Simulation summary

Crystal & Symmetry & Case & Theory & Remark & Refractive index & Birefringence & expt. \\
\hline
Ga$_{2}$MgS$_{4}$ & C2/c, #15 & - & HSE & of the electrons alone, at long wavelengths & 2.23 & 0.0846 & - \\
rock-salt CaO & Fm-3m & - & B3LYP & of the electrons alone, at long wavelengths & 1.82 & 0.000 & refractive index = 1.8396 (cubic, single crystal, at 589 nm, 298 K) \\
CaO$_{5}$Te$_{2}$ & P2$_{1}$/c, #14 & - & B3LYP & of the electrons alone, at long wavelengths & 1.79 & 0.159 & - \\
BaEr$_{2}$O$_{5}$Zn & Pnma, #62 & - & HSEsol & of the electrons alone, at long wavelengths & 2.00 & 0.0138 & - \\
antifluorite Mg2Sn & Fm-3m & on the r2SCAN structure & r²SCAN with independent particles and G0W0's gap, at 589 nm & - & 6.29 & 0.000 & refractive index = 4.2 (at 550 nm, approximate value) \\
defect stannite HgIn$_{2}$Te$_{4}$ & - & - & B3LYP & of the electrons alone, at long wavelengths & 2.97 & 0.00620 & - \\
2H-MoSe$_{2}$ & - & - & r²SCANh & of the electrons alone, at long wavelengths & 3.41 & 1.54 & refractive index = 3.26 (2H, at 400 nm, Kramers-Kronig reflectivity), size of the birefringence = 1.44 (layered, uniaxial, at 1550 nm, optically negative, spectroscopic ellipsometry) \\
B1 ClRb & - & - & BLYP & of the electrons alone, at long wavelengths & 1.49 & 0.000 & refractive index = 1.479 (at 2000 nm) \\
CuO$_{4}$S & Pnma, #62 & - & HSEsol & of the electrons alone, at long wavelengths & 1.74 & 0.0210 & refractive index = 1.733 (chalcocyanite, at 589 nm) \\
rutile F$_{2}$Mn & P4$_{2}$/mnm, #136 & - & GGA-PBE & of the electrons alone, at long wavelengths & 1.69 & 0.00398 & refractive index = 1.476 (rutile, single crystal), size of the birefringence = 0.029 (at 632 nm) \\
tetragonal F$_{2}$Zn & - & at the r2SCAN+D4 geometry & r²SCAN & of the electrons alone, at long wavelengths & 1.55 & 0.0317 & refractive index = 1.497 (rutile, single crystal) \\
zincblende AlP & F$\bar{4}$3m, #216 & structure from r2SCAN relaxation & HSE & on the structure from r²SCAN, of the electrons alone, at long wavelengths & 2.69 & 0.000 & refractive index = 3 (zincblende, 300 K) \\
B$_{4}$Li$_{2}$O$_{7}$ & I4$_{1}$cd, #110 & at the r2SCAN+D4 geometry & r²SCAN & of the electrons alone, at long wavelengths & 1.59 & 0.0537 & refractive index = 1.554 (at 589 nm, least principal value), size of the birefringence = 0.055 (at 1014 nm) \\
OPb & P4/nmm, #129 & - & revPBE & it relaxed far from the starting structure; of the electrons alone, at long wavelengths & 1.80 & 0.421 & refractive index = 2.61 (litharge), size of the birefringence = 0.13 (litharge, at 671 nm, ordinary minus extraordinary index, Li light) \\
Na$_{2}$O$_{7}$W$_{2}$ & Cmce, #64 & - & GGA-PBEsol & of the electrons alone, at long wavelengths & 1.81 & 0.229 & - \\
CaCuO$_{7}$P$_{2}$ & P2$_{1}$/c, #14 & - & HSEsol & of the electrons alone, at long wavelengths & 1.69 & 0.0581 & - \\
wolframite-type MgO$_{4}$W & - & - & RPBE & of the electrons alone, at long wavelengths & 2.06 & 0.227 & refractive index = 2.0478 (at 633 nm, middle principal value, prism coupler) \\
LiNb3O8 & P21/c & on the r2SCAN+D4 structure & r²SCAN & of the electrons alone, at long wavelengths & 2.28 & 0.104 & - \\
cubic BAs & F-43m & on the r2SCAN+D4 structure & r²SCAN & of the electrons alone, at long wavelengths & 3.05 & 0.000 & refractive index = 3.29 (at 657 nm, Fabry-Perot interference) \\
Na$_{2}$O$_{4}$S-V & - & structure from r2SCAN relaxation & r²SCAN with independent particles and G0W0's gap, at 589 nm & - & 1.47 & 0.0106 & refractive index = 1.477 (at 589 nm, 293 K), size of the birefringence = 0.013 (thenardite) \\
zincospiroffite (O$_{8}$Te$_{3}$Zn$_{2}$) & - & - & r²SCAN0 & of the electrons alone, at long wavelengths & 1.91 & 0.213 & - \\
wurtzite BeO & P6$_{3}$mc, #186 & - & revPBE & of the electrons alone, at long wavelengths & 1.76 & 0.0184 & refractive index = 1.73, size of the birefringence = 0.014 (single crystal) \\
phenacite (Be$_{2}$O$_{4}$Si) & - & - & revPBE & of the electrons alone, at long wavelengths & 1.69 & 0.0166 & refractive index = 1.654 (phenacite, at 589 nm, single listed index), size of the birefringence = 0.016 (phenakite, single crystal, at 589 nm) \\
orthorhombic I & - & - & r²SCAN & of the electrons alone, at long wavelengths & 3.00 & 2.32 & refractive index = 3.34 (at 1800 nm) \\